First-principles data

Compound, Symmetry, System, Theory, Remark, Result, observed
NaCl-type strontium selenide, -, +1.5% uniaxial deformation along [001], MS2, -, directionally averaged hole effective mass (harmonic mean) 0.488 m_0; E_strain 1.736 meV/atom; uniaxial stress (tension positive) 1.383 GPa, -
tetragonal barium peroxide, I4/mmm, -, WC, -, directionally averaged hole effective mass (harmonic mean) 2.772 m_0, -
ordered Mg₀.₅Zn₀.₅Se, P3m1, -, GLLB-SC, -, directionally averaged hole effective mass (harmonic mean) 0.422 m_0, -
zinc-blende GaP, F-43m, on the lattice of AlP, DFT-LDA, -, directionally averaged hole effective mass (harmonic mean) 0.198 m_0, unstrained GaP (F-43m): hole mass = 0.5 m_e (mean value)
ordered Sc₀.₅In₀.₅N, P4/mmm, -, DFT-LDA, doubtful, directionally averaged hole effective mass (harmonic mean) 0.497 m_0, -
ordered Mg₀.₇₅Cd₀.₂₅Se, P-43m, -, rev-vdW-DF2, -, directionally averaged hole effective mass (harmonic mean) 0.381 m_0, -
ordered Sc₀.₅Al₀.₅N, R-3m, "biaxial ε∥ = +1.6%, (0001) plane", DFT-LDA, -, directionally averaged hole effective mass (harmonic mean) 0.485 m_0; E_strain 8.658 meV/atom; average in-plane stress (tensile positive) 8.887 GPa, -
LiPN2, I-42d, -1% uniaxial strain along [100], DFT (PBE), doubtful, directionally averaged hole effective mass (harmonic mean) 1.299 m_0, -
boron nitride, P-6m2, "-4.5% biaxial strain in (0001), no Poisson relaxation", optB88-vdW, doubtful, directionally averaged hole effective mass (harmonic mean) 0.869 m_0, -
TiSi₃C₄, P-4m2, "biaxial ε∥ = +1%, (001) plane", DFT (PBEsol), -, directionally averaged hole effective mass (harmonic mean) 0.670 m_0; Voigt–Reuss–Hill shear modulus 98.63 GPa; polycrystalline Young's modulus (Hill) 253.4 GPa; c11 411.5 GPa; c12 41.78 GPa, -
B3 zinc oxide, -, -1.2% uniaxial deformation along [110], DFT (PBE), -, directionally averaged hole effective mass (harmonic mean) 0.344 m_0; E_strain 0.652 meV/atom; uniaxial stress (tension positive) -1.341 GPa, "unstrained ZnO (wurtzite, P63mc): hole mass = 0.59 m_e (single value)"
ZnCsCl₃, Pm-3m, -, DFT (PBEsol), doubtful, directionally averaged hole effective mass (harmonic mean) 1.211 m_0, -
bismuth oxyselenide, I4/mmm, "biaxial ε∥ = +1.5%, (001) plane", DFT (PBEsol), doubtful: the gap is so narrow that the bands may be inverted, directionally averaged hole effective mass (harmonic mean) 0.485 m_0, "unstrained Bi2O2Se (I4/mmm): hole mass = 2.41 m_e (single crystal, longitudinal, ARPES)"
potassium lanthanum sulfide, R-3m, -, DFT (PBEsol), -, directionally averaged hole effective mass (harmonic mean) 0.760 m_0, -
GaBPSb, P3m1, "+3% biaxial strain in (0001), no Poisson relaxation", GLLB-SC, -, directionally averaged hole effective mass (harmonic mean) 0.213 m_0, -
LiKTe, P4/nmm, -, mBJ+SOC, doubtful, directionally averaged hole effective mass (harmonic mean) 0.845 m_0, -
NaNCO, R3m, "+1.5% biaxial strain in (0001), no Poisson relaxation", mBJ, -, directionally averaged hole effective mass (harmonic mean) 3.485 m_0, -
Na3As-type lithium phosphide, -, -, DFT (PBE), -, directionally averaged hole effective mass (harmonic mean) 0.646 m_0, -
sphalerite-type cadmium telluride, -, P = 4 GPa, DFT (PBEsol), -, directionally averaged hole effective mass (harmonic mean) 0.160 m_0; Voigt–Reuss–Hill shear modulus 11.98 GPa; polycrystalline Young's modulus (Hill) 33.70 GPa; c11 68.72 GPa; c12 55.24 GPa, "CdTe (F-43m) at ambient pressure: hole mass = 0.72 m_e, shear modulus = 14.2 GPa, C11 = 53.5 GPa (300 K), C12 = 36.5 GPa (single crystal, 293 K, ultrasonic); CdTe (cubic, F-43m) at ambient pressure: Young's modulus = 36.52 GPa"
3C-silicon carbide, -, P = 9 GPa, DFT (PBE), -, directionally averaged hole effective mass (harmonic mean) 0.505 m_0, "SiC (3C, F-43m) at ambient pressure: hole mass = 0.45 m_e"
GaSc₂N₃, I4/mmm, -1.5% uniaxial deformation along [001], mBJ, -, directionally averaged hole effective mass (harmonic mean) 0.428 m_0, -
hexagonal zinc sulfide, -, "biaxial ε∥ = -2%, (0001) plane", DFT (PBE), -, directionally averaged hole effective mass (harmonic mean) 0.449 m_0, "unstrained ZnS (P63mc): hole mass = 1.4 m_e (along c, top)"
InScYN₃, P3m1, -, DFT (PBE), doubtful, directionally averaged hole effective mass (harmonic mean) 0.424 m_0, -
B2NP, P-4m2, "-1.5% biaxial strain in the (001) plane, other dimensions held", GFN1-xTB (tight binding), -, directionally averaged hole effective mass (harmonic mean) 0.434 m_0; E_strain 7.443 meV/atom; average in-plane stress (tensile positive) -9.374 GPa, -
SrS, Fm-3m, on the lattice of BaS, optB88-vdW, -, directionally averaged hole effective mass (harmonic mean) 0.579 m_0, -
M'-type yttrium tantalate, -, -, DFT (PBEsol), -, directionally averaged hole effective mass (harmonic mean) 1.847 m_0; Voigt–Reuss–Hill shear modulus 74.37 GPa; polycrystalline Young's modulus (Hill) 192.6 GPa; ν (Hill average) 0.295; polycrystalline longitudinal sound velocity 5.788 km s⁻¹, "YTaO4 (P2/c): Young's modulus = 182 GPa (film, nanoindentation)"
α-boron, R-3m, "-2.4% biaxial strain in (10-10), no Poisson relaxation", r2SCAN meta-GGA, -, directionally averaged hole effective mass (harmonic mean) 0.253 m_0, "unstrained B (β-rhombohedral, R-3m): hole mass = 1.8 m_e"
In3P2As, I-4m2, -, mBJ, -, directionally averaged hole effective mass (harmonic mean) 0.204 m_0, -
ordered In₀.₅Al₀.₅P, P3m1, "biaxial ε∥ = +1.6%, (0001) plane", GLLB-SC, -, directionally averaged hole effective mass (harmonic mean) 0.379 m_0, -
chalcopyrite lithium gallium telluride, -, P = 2 GPa, DFT (PBEsol), -, directionally averaged hole effective mass (harmonic mean) 0.325 m_0; Voigt–Reuss–Hill shear modulus 12.04 GPa; polycrystalline Young's modulus (Hill) 32.68 GPa; c11 48.92 GPa; c12 29.01 GPa, -
rocksalt sodium chloride, -, -, DFT (PBEsol), -, directionally averaged hole effective mass (harmonic mean) 1.242 m_0, -
CaZn2As2, P-3m1, at 6 GPa, r2SCAN meta-GGA, -, directionally averaged hole effective mass (harmonic mean) 0.187 m_0, -